First-principles data

Crystal  Symmetry  Case  Functional  Calculated minimum vertical band gap [eV]  experiment
LiO  P-62m, no. 189  +3% strain along the [1-100] axis, no transverse cell relaxation  rSCAN  3.409  unstrained LiO (P63/mmc): optical gap 3.0 eV (powder, 295 K, UV/Vis diffuse reflectance)